{"compound": "monoclinic CsSnCl3", "space_group": "P21/c", "method": "r²SCAN+rVV10", "volume [Å³/atom]": 33.1, "experimental value": "volume 34.30 Å³/atom (diffraction)"}